Simulation summary

| Crystal | Space group | Case | Functional | Average volume per atom [Å³/atom] | expt. |
|---|---|---|---|---|---|
| VPtTe4 | P2/m | uniaxial strain ∥ [100]: -0.8% | PBE+D3(BJ) | 24.5 | - |
| In2O3 (indium oxide) | R-3c | pressurized to 15 GPa | MACE-MPA-0+D3(BJ) (machine-learned potential) | 12.0 | In2O3 (R-3c) at ambient pressure: volume = 12.61 Å³/atom (diffraction) |
| rock-salt TaC | Fm-3m | -1% uniaxial strain along [111] | GGA-PBEsol | 10.9 | unstrained TaC (Fm-3m): volume = 11.04 Å³/atom (diffraction) |
| Ca2BiTaO6 | P4/mmm | - | r2SCAN meta-GGA | 15.0 | - |